First-principles data

| Crystal | Space group | System | Theory | Remark | Result | expt. |
|---|---|---|---|---|---|---|
| (111)-oriented NaTl-type LiCd surface | - | 15.5 Å slab | PBEsol | - | calculated band gap 0.00 eV | - |
| Li2CuSn | F-43m, cubic | nickel at the copper position, doped with 25% nickel | r2SCAN | doubtful | mean distance from the doped site to its 8 nearest neighbours 2.672 Å | - |
| (0001)-oriented rhombohedral antimony surface | - | 11.1 Å slab | PBE+D3(BJ) | - | surface energy 0.44 J/m² | - |
| (110)-oriented zinc-blende cadmium telluride surface | F-43m, cubic | 18.4 Å slab | PBE | - | electron affinity 4.03 eV | CdTe (F-43m): electron affinity 4.28 eV |
| L12 Pd3Au | Pm-3m | (111) surface, 6.8 Å film | PBE | doubtful: it includes the strain energy of another functional's geometry | surface energy 1.15 J/m² | - |
| BaHg | Pm-3m, cubic | neutral barium vacancy, 32-atom supercell | PBEsol | - | mean outward shift of the defect site's first shell of neighbours 0.130 Å; largest shift of a host atom 0.164 Å | - |
| titanium dioxide | P42/nmc, tetragonal | - | PBE | - | lattice constant a 3.389 Å; density 4.324 g/cm³; mean distance to the nearest neighbour 1.890 Å; mean distance from Ti to its 4 nearest neighbours 1.890 Å | TiO2 (rutile, P42/mnm): density 4.24 g/cm³ |
| (100)-oriented MgSc2Ga2 surface | P4/mbm, tetragonal | 3.6 Å slab | PBEsol | - | work function 3.49 eV | - |
| ordered AlP0.25As0.75 | Pmm2, orthorhombic | lead at the aluminum position (next to 4 As), doped with 6.25% lead | LDA | doubtful | net spin moment of the cell 0.012 μB; largest spin moment on one atom 0.001 μB | - |
| PbSnS2 | Amm2 | (010) surface, 8.1 Å film | HSE06@PBE | - | electron affinity 3.85 eV | - |
| Cd2Mg3Zn5Te10 | Pm, monoclinic | - | LDA | doubtful: it includes the strain energy of another functional's geometry | energy of formation -0.50 eV per atom | - |
| rock-salt GaN | Fm-3m | (001) surface, 10.7 Å film | PBE | - | surface energy 0.83 J/m² | - |
| (100)-oriented ordered Ga0.2Al0.8As surface | I-4, tetragonal | 18.0 Å slab | HSE06 | - | electron affinity 4.15 eV | - |
| magnesium orthostannate | Pbam, orthorhombic | - | PBEsol | - | lattice constant a 5.168 Å; lattice constant b 9.826 Å; lattice constant c 3.076 Å; density 4.919 g/cm³; mean distance to the nearest neighbour 2.035 Å; shortest distance between two atoms 2.007 Å | Mg2SnO4 (Fd-3m): density 4.74 g/cm³ |
| GaScO3 | Cm, monoclinic | - | r2SCAN | - | calculated band gap 3.53 eV | - |
| (10-10)-oriented wurtzite indium phosphide surface | P63mc, hexagonal | 10.8 Å slab | HSE06@PBE | - | electron affinity 3.90 eV | InP (F-43m): electron affinity 4.4 eV (300 K) |